First-principles data

* AlSiTe (R-3m): hybrid DFT (HSE06) calculated least direct gap 1.96 eV
* half-Heusler TiFeSb: DFT (r2SCAN) magnetic moment 0.33 μB/atom
* seligmannite (PbCuAsS3): an optimally tuned hybrid (PBE-based, with a spin-orbit correction) calculated excess of the least direct gap over the band gap, by the optimally tuned hybrid 0.03 eV
* Fe3Co5 (P4/mmm): DFT (r2SCAN) largest atomic moment 3.06 μB, magnetisation 2.34 T, size of the spin polarisation at Fermi level 67 %, lead of parallel spins over the best other order 144 meV per magnetic atom
* 2H-SnS2 (P-3m1): r2SCAN+rVV10 lattice thermal conductivity along a at 300 K by the Boltzmann equation in r2SCAN 16.19 W/(m K), lattice thermal conductivity along b at 300 K by the Boltzmann equation in r2SCAN 16.19 W/(m K), lattice thermal conductivity along c at 300 K by the Boltzmann equation in r2SCAN 2.32 W/(m K), free path beyond which half of the heat is carried at 300 K by the Boltzmann equation in r2SCAN 65.2 nm, mean lattice thermal conductivity with one isotope of each element at 300 K by the Boltzmann equation in r2SCAN 11.78 W/(m K), share of the heat-carrying phonons' scattering that is by four-phonon collisions at 300 K by the Boltzmann equation in r2SCAN 4.0 % [expt.: SnS2 (P-3m1): thermal conductivity 3.45 W/(m K) (nanostructure, 16 nm, in the basal plane, 295 K, microfabricated thermoelectric measurement platform)]
* Ba2V3O9 (P21): hybrid DFT (HSE06) calculated band gap 3.29 eV
* Ag3O (P-31m): DFT (r2SCAN) phonon-limited resistivity at 300 K along the best direction in r2SCAN, with any correction for spin-orbit coupling 42.53 μΩ cm
* orthorhombic RuTe2: r2SCANh calculated least direct gap 1.81 eV, calculated band gap with spin-orbit coupling 0.99 eV, density 8.63 g/cm³, energy above competing phases -491 meV/atom [expt.: RuTe2 (Pa-3): band gap 0.39 eV (single crystal, optical absorption); RuTe2 (pyrite, Pa-3): density 9.066 g/cm³]
* zinc-blende CdS (F-43m): hybrid DFT (HSE06) lattice thermal conductivity in its best direction at 300 K by the Boltzmann equation in HSE06 18.83 W/(m K)
* Cu2HgSnTe4 (I-42m), (102) surface: r2SCAN+rVV10 work function 5.13 eV
* Y2C2Te (C2/c): DFT (r2SCAN) formation energy -0.92 eV/atom
* Sr2Ga6O11 (Pnnm): DFT (r2SCAN) static dielectric constant 13.1